Calculated properties

Compound & Space group & Case & Functional & Volume [Å^3/atom] & observed \\
\hline
cubic Cu & Fm$\bar{3}$m & - & optB88-vdW & 12.0 & volume = 11.58 Å³/atom (diffraction) \\
Ag2PbGeS4 & C2/m & - & PET-OMat-S (machine-learned potential) & 20.3 & - \\
rhombohedral MoReS$_4$ & R3m & - & rev-vdW-DF2 & 17.7 & - \\
CrS2 & Fd-3m & -3% biaxial strain in the (001) plane & PET-OMat-S (machine-learned potential) & 17.4 & - \\